{"compound": "LiIn", "space_group": "Fd-3m", "method": "LAK", "a-axis lattice constant [Å]": 6.977, "expt.": "a = 6.8 Å (B32)"}
{"compound": "metallic silver", "method": "vdW-DF2", "bulk modulus K [GPa]": 62, "expt.": "bulk modulus 101 GPa"}